First-principles data

formula & symmetry & system & theory & remark & result & experimental value \\
\hline
TmLaS$_2$ & R$\bar{3}$m, rhombohedral & - & r2SCAN meta-GGA & - & density 6.85 g/cm³; energy above competing phases -8 meV/atom; states at Fermi level 0.42 per eV per atom & - \\
Fe$_2$Ca$_2$O$_5$ & Pmm2, orthorhombic & - & r2SCAN+U & - & largest atomic moment 3.71 μB; magnetisation 0.00 T; lead of parallel spins over the best other order -343 meV per magnetic atom & Fe2Ca2O5 (Pnma): ordered moment = 4.5 μB (for Fe, 4.2 K) \\
NdO(OH) & P21 & - & r2SCAN+rVV10 & - & formation energy -2.79 eV per atom & - \\
TlSbTe$_2$ & R$\bar{3}$m, rhombohedral & - & rev-vdW-DF2 & - & formation energy -0.21 eV per atom & - \\
Ba2PI & R-3m & - & r2SCAN+rVV10 & - & magnetic moment 0.00 μB per atom & - \\
HfTaC & R-3m & - & rev-vdW-DF2 & - & formation energy -0.64 eV per atom & - \\
MoBeO$_4$ & I$\bar{4}$, tetragonal & - & G0W0 with the Bethe-Salpeter equation (from r2SCAN) & estimated for the indirect exciton, with the direct one at 4.46 eV & calculated optical gap by G0W0 and the Bethe-Salpeter equation 4.30 eV & - \\
MnBO3 & C2/c & - & r2SCAN+U & - & largest atomic moment 3.41 μB; magnetisation 1.02 T; lead of parallel spins over the best other order 7.6 meV per magnetic atom & - \\
Ba3SrTa2O9 & P-3m1 & no spin & DFT (PBE) & - & volume 16.0 Å³ per atom & Ba3SrTa2O9 (P63/mmc): volume = 16.34 Å³/atom (diffraction) \\
Au$_2$Er$_7$Po$_2$ & Imm2, orthorhombic & - & r2SCAN meta-GGA & - & density 10.71 g/cm³; energy above competing phases 11 meV/atom; states at Fermi level 0.66 per eV per atom & - \\
HgAgSI & I2$_1$2$_1$2$_1$, orthorhombic & - & r2SCAN meta-GGA & - & formation energy -0.26 eV per atom & - \\
Os$_4$LaNaP$_4$ & Cmmm, orthorhombic & - & r2SCAN+rVV10 & - & calculated band gap 0.00 eV & - \\
full-Heusler SnZrNi$_2$ & - & - & DFT (PBE) & - & density 8.63 g/cm³; energy above competing phases 51 meV/atom; cohesive energy 5.22 eV/atom; states at Fermi level 0.55 per eV per atom & density = 8.82 g/cm³ (MnCu2Al type (Heusler), X-ray density, X-ray powder diffraction) \\
RuLaSi$_3$ & I4mm, tetragonal & - & rev-vdW-DF2 & - & formation energy -0.71 eV per atom & - \\
VMnLa$_2$O$_6$ & R$\bar{3}$, rhombohedral & - & r2SCAN+rVV10 & - & formation energy -3.19 eV per atom & - \\
HgCs$_4$F$_4$ & I4/mmm, tetragonal & - & r2SCAN+rVV10 & - & formation energy -2.53 eV per atom & - \\
Zn$_5$RuSc$_2$ & Pn$\bar{3}$m, cubic & - & r2SCAN meta-GGA & - & shear modulus 26 GPa; Young's modulus 72 GPa & - \\
CrAlHgS$_4$ & Imma, orthorhombic & - & r2SCAN meta-GGA & - & largest atomic moment 2.77 μB; magnetisation 0.00 T; lead of parallel spins over the best other order -8 meV per magnetic atom & - \\
CoNi4Zn2Al3 & P4/mmm & no spin & r2SCAN meta-GGA & - & bulk modulus 177 GPa & - \\
KMn4AsSe3 & C2/m & - & r2SCAN+rVV10 & - & volume 23.5 Å³ per atom & - \\
HgCs$_2$Cl$_2$ & P4/nmm, tetragonal & - & HSE06 hybrid DFT & - & calculated band gap 0.83 eV & - \\
KAgNi2F6 & Pmn21 & - & r2SCAN+U fit to orders & - & magnon bandwidth by the fit to orders 59 meV; Curie-Weiss temperature by the fit to orders -243 K; magnon speed by the fit to orders 20.6 km/s; mean-field Néel temperature by the fit to orders 230 K & - \\
AlZr$_2$Si & Amm2, orthorhombic & - & DFT (PBE) & - & density 5.23 g/cm³; energy above competing phases 27 meV/atom; cohesive energy 5.83 eV/atom; states at Fermi level 0.52 per eV per atom & - \\
K3GaF6 & Fm-3m & - & r2SCAN+rVV10 & - & calculated least direct gap 6.96 eV & - \\
Si$_2$O$_7$S & C2, monoclinic & - & r2SCAN0 & - & calculated least direct gap 8.74 eV; density 2.34 g/cm³; energy above competing phases 6 meV/atom & - \\
YbRbSe$_2$ & R$\bar{3}$m, rhombohedral & - & r2SCAN+rVV10 & - & density 5.83 g/cm³; energy above competing phases -20 meV/atom; cohesive energy 3.93 eV/atom; states at Fermi level 0.77 per eV per atom & - \\
Si$_3$B$_{18}$As$_8$Se & P321, trigonal & - & r2SCAN+rVV10 & - & magnetic moment 0.00 μB per atom & - \\
V$_2$CuO$_6$ & Pm, monoclinic & - & r2SCAN+U & - & magnetic moment 0.00 μB per atom & - \\
Fe$_3$ZnO$_6$ & R$\bar{3}$, rhombohedral & - & r2SCAN+U & - & largest atomic moment 3.89 μB; magnetisation 0.46 T; size of the spin polarisation at Fermi level 100 %; lead of parallel spins over the best other order -135 meV per magnetic atom & - \\
Bi$_2$PbSe$_4$ & R$\bar{3}$m, rhombohedral & - & r2SCAN+rVV10 & - & density 7.68 g/cm³; energy above competing phases 1 meV/atom; cohesive energy 3.20 eV/atom & - \\
Fe$_3$O$_4$F & C2, monoclinic & - & r2SCAN+U & - & formation energy -1.79 eV per atom & - \\
WV$_2$O$_8$ & Cm, monoclinic & - & HSE06 hybrid DFT & - & calculated least direct gap 2.95 eV & - \\